Calculations on Cu2I4BrCl [Pm] with DSH yield a computed E_gap of 1.90 eV.
With HSE06, we obtain for CrZn [P4/nmm] (fixed CrAl cell) a computed E_gap of 0.00 eV.
Calculations on C10H9BrN2O [P-1] with r²SCAN+D3(BJ) yield a computed E_gap of 3.17 eV.
Experimentally, unstrained ScCuO2 (3-layer polytype, R-3m) has an optical gap of 3.88 eV (powder, UV-vis absorption spectra). Calculations on rhombohedral ScCuO2 (+1.5% equibiaxial strain in (0001)) with HSE06 yield a computed E_gap of 3.66 eV.
Calculations on Pb4Sn3S7 [Imm2] with PBE0 yield a computed E_gap of 0.79 eV.
With HISS, we obtain for SbBS [R-3m] a computed E_gap of 0.00 eV.
Calculations on Sc2Te2S [R-3m] with HSE06+D3 yield a computed E_gap of 0.56 eV.
Calculations on MnPd5 [Amm2] with HSE06 yield a computed E_gap of 0.00 eV.
With HSE06, we obtain for PdSiTe [Pca21] a computed E_gap of 0.00 eV.
Calculations on BeCuGaS3 [Cc] (fixed BeCuGaSe3 cell) with DD-r²SCANH yield a computed E_gap of 2.10 eV.
Calculations on Na2LiFeH6 [P-3m1] (parallel (FM) spin order) with PBEsol yield a computed E_gap of 0.00 eV.
Calculations on V4O9 [Pnma] (+1.5% uniaxial strain along [010], other dimensions held) with HISS (remark: doubtful) yield a computed E_gap of 1.94 eV.
With HSE06, we obtain for VWIn [P3m1] a computed E_gap of 0.00 eV.
With PBEsol, we obtain for Ta5Cr4 [I4/mmm] a computed E_gap of 0.00 eV.
Calculations on sodium tin trichloride (NaSnCl3) [Cm] with HSE06 yield a computed E_gap of 3.87 eV.
Experimentally, ZnS (β, F-43m) has a band gap of 3.54 eV (300 K). Calculations on zinc sulphide (ZnS) [P42/mnm] with DD-r²SCANH yield a computed E_gap of 4.09 eV.